r2SCAN meta-GGA run on PbGe (P63mc), -0.75% biaxial strain in the (11-20) plane finished: mean density of states in a window of roughly ±0.2 eV centred on E_F = 0.102 states/eV per atom, strain energy E_s = 1.079 meV atom⁻¹, mean in-plane stress (negative in compression) = -0.650 GPa
DFT-LDA run on normal spinel magnesium gallate, +4.5% biaxial strain in the (001) plane finished: atomic volume = 10.4 A^3/atom
PBE+rVV10L run on TiSn2S6 (P-3m1) finished: atomic volume = 22.3 A^3/atom
SevenNet-l3i5 (machine-learned potential) run on CdSeO4 (cadmium selenate) (Cmcm, orthorhombic), +1.5% uniaxial strain along [100] finished: atomic volume = 15.3 A^3/atom
DFT (PBE) run on CaAg4Sb2 (R-3m, rhombohedral), on the lattice of CaAg4Bi2 finished: nearest-neighbor distance averaged over all atoms = 2.933 Å, average of the 10 shortest interatomic distances from the Sb site = 3.126 Å
DFT (PBEsol) run on GaAl5Sb6 (Pm), +1.12% shear strain between [010] and [100] finished: nearest-neighbor distance averaged over all atoms = 2.661 Å, d_min(Sb–first shell) = 2.651 Å, largest Sb–ligand distance in the first coordination shell = 2.676 Å
DFT (PBEsol) run on WN2 (tungsten dinitride) (P63/mmc, hexagonal) finished: a = 2.905 Å, cell length c = 7.750 Å, density = 12.42 g/cm^3, nearest-neighbor distance averaged over all atoms = 1.626 Å [experiment: WN2 (hexagonal): density = 7700 kg/m³, or 7.7 g/cm³]
DFT (PBE) run on La2ScBiO6 (Fm-3m, cubic) (remark: doubtful) finished: average electron effective mass = 1.80 mₑ
DFT (PBE) run on Cs2AuBr4 (I4/mmm, tetragonal) finished: mean density of states in a window of roughly ±0.2 eV centred on E_F = 0.345 states/eV per atom
LAK run on Nb2WCrN4 (Amm2) finished: calculated bandgap energy = 0.00 eV
WC run on cubic Rb2KFeF6, on the lattice of Rb2KScF6 finished: net magnetic moment μ = 0.50 Bohr magnetons per atom
DFT (PBE) run on ordered W0.5Mo1.5NiPt (Pmm2, orthorhombic), on the lattice of WMo3Ir2Pt2 finished: mean density of states in a window of roughly ±0.2 eV centred on E_F = 0.865 states/eV per atom
GW (G₀W₀@PBE) run on ordered W0.75Mo0.25Se1.5Te0.5 (Pmm2, orthorhombic), +1.8% shear strain between [010] and [001] finished: calculated lowest direct bandgap = 1.118 eV
SevenNet-0 (machine-learned potential) run on Nb2TiWO8 (Cm, monoclinic), +1.5% uniaxial strain along [001], other dimensions held finished: strain energy E_s = 1.488 meV atom⁻¹, σ (uniaxial, tension positive) = 2.198 GPa
r2SCAN meta-GGA run on Ta6NbC7 (R-3m, rhombohedral), at 6 GPa finished: relative volume change = -1.720 %
DFT (PBE) run on hcp Ir (P63/mmc) (remark: without LO-TO splitting) finished: maximum zone-center phonon frequency (no LO-TO splitting) = 194 cm-1
rigid-ion Morse (force field) run on 6H-barium titanate, -2% uniaxial strain along [1-100] finished: atomic volume = 13.2 A^3/atom [experiment: unstrained BaTiO3 (P63/mmc): volume = 13.21 Å³/atom (296 K, diffraction)]
PET-OMat-S (machine-learned potential) run on NiAl2 (I4/mmm) finished: E_f = -0.39 eV per atom
DFT-LDA run on h-BN-type magnesium oxide, started as wurtzite (remark: without LO-TO splitting) finished: maximum zone-center phonon frequency (no LO-TO splitting) = 558 cm-1 [experiment: MgO (rocksalt, Fm-3m): highest zone-centre phonon = 396 cm⁻¹ (single crystal, 300 K, infrared spectroscopic ellipsometry)]
DFT (PBEsol) run on cubic germanium telluride (Fm-3m, cubic) finished: a = 5.905 Å, density = 6.461 g/cm^3, nearest-neighbor distance averaged over all atoms = 2.952 Å, d_min(Ge–first shell) = 2.952 Å, largest Ge–ligand distance in the first coordination shell = 2.952 Å [experiment: a = 6 Å (cubic rock-salt), density = 6.14 g/cm³ (halite)]
DFT (PBE) run on Ni15Al4Sb (P4/mmm) finished: atomic volume = 11.6 A^3/atom
WC run on TiFe (Pm-3m, cubic) (remark: doubtful) finished: mean density of states in a window of roughly ±0.2 eV centred on E_F = 0.290 states/eV per atom
vdW-DF-C09 run on KLaTi2O6 (Amm2, orthorhombic), -1% biaxial strain in the (001) plane finished: atomic volume = 11.7 A^3/atom
DFT-LDA run on TiMoSi4 (F222, orthorhombic), -1% uniaxial strain along [100] finished: mean density of states in a window of roughly ±0.2 eV centred on E_F = 0.358 states/eV per atom
DFT (PBE) run on K2VAsO6 (Fm-3m), at 9 GPa finished: atomic volume = 10.6 A^3/atom
AM05 run on BaFe2S4 (I4/m), -1% uniaxial strain along [001] finished: atomic volume = 19.5 A^3/atom
DFT (PBE) run on CoNiCu2 (P3m1, trigonal), -2.4% biaxial strain in the (0001) plane finished: net magnetic moment μ = 0.45 Bohr magnetons per atom
PET-OMat-S (machine-learned potential) run on ScVAs2 (R-3m, rhombohedral) finished: E_f = -0.75 eV per atom
DFT-LDA run on CaCNi3 (Pm-3m, cubic) finished: mean density of states in a window of roughly ±0.2 eV centred on E_F = 0.967 states/eV per atom, largest local spin magnetic moment μ_spin = 0.001 Bohr magnetons
DFT (PBEsol) run on Y2CoNiO6 (P4mm) finished: net magnetic moment μ = 0.04 Bohr magnetons per atom
SevenNet-l3i5 (machine-learned potential) run on ordered Ga0.5In0.5As0.5Sb0.5 (P3m1, trigonal) finished: E_f = -0.21 eV per atom
DFT (PBE) run on Mo3SnTe8, sheet finished: mean density of states in a window of roughly ±0.2 eV centred on E_F = 0.440 states/eV per atom